GW (G0W0 from PBEsol) predicts that NaCl-type magnesium telluride (under uniaxial strain of +2% in the [111] direction, other dimensions fixed) has a calculated smallest direct gap of 3.041 eV. Measurements on unstrained MgTe (F-43m) find a band gap of 3.67 eV (2 K).
PBE0@PBE predicts that AlGaO$_3$ [R3c] (uniaxial [0001] strain of +0.8%) has a calculated smallest direct gap of 6.434 eV. Experiment gives AlGaO3 (alloy, R-3c) a band gap of 6.45 eV (film, XPS energy-loss onset).
HSE06@PBE gives a freestanding sheet of tungsten ditelluride a calculated smallest direct gap of 1.737 eV.
rSCAN predicts that Ge$_3$Br$_2$I$_4$ [P$\bar{3}$m1] ((0001) biaxial strain, ε$_∥$ = +2%, ε$_⊥$ = 0) has a calculated smallest direct gap of 1.555 eV.
PBE predicts that Na2LiClBr2 [P3m1] (-3% biaxial strain in the (0001) plane, other dimensions held) has a calculated smallest direct gap of 4.386 eV.
HSE06@PBE gives Mg$_2$Pb$_2$Li$_2$O$_5$ [P$\bar{3}$m1] a calculated smallest direct gap of 1.173 eV.
LDA gives α-Ga2O3 [R-3c] (-1% uniaxial strain along [0001]) a calculated smallest direct gap of 3.110 eV. Measurements on unstrained Ga2O3 (corundum, R-3c) find a smallest direct gap of 5.32 eV.
GW (G0W0 from PBE) predicts that GaIn$_2$P$_2$As [P3m1] has a calculated smallest direct gap of 0.799 eV.
HSE06@PBE gives rock-salt zinc oxide a calculated smallest direct gap of 3.394 eV. When ZnO (wurtzite, P63mc) is measured, the band gap is 3.2 eV.
HSE06@PBE gives tin tetrabromide [P$\bar{4}$3m] a calculated smallest direct gap of 3.071 eV.
PBE0@PBE gives hafnium silicate [P2$_1$/c] a calculated smallest direct gap of 5.792 eV.
HSE06@PBE predicts that orthorhombic sodium tantalate [Pnma] (under uniaxial strain of +2% in the [001] direction, other dimensions fixed) has a calculated smallest direct gap of 4.279 eV. In the lab, unstrained NaTaO3 (orthorhombic perovskite, Pnma) shows a band gap of 4.0 eV.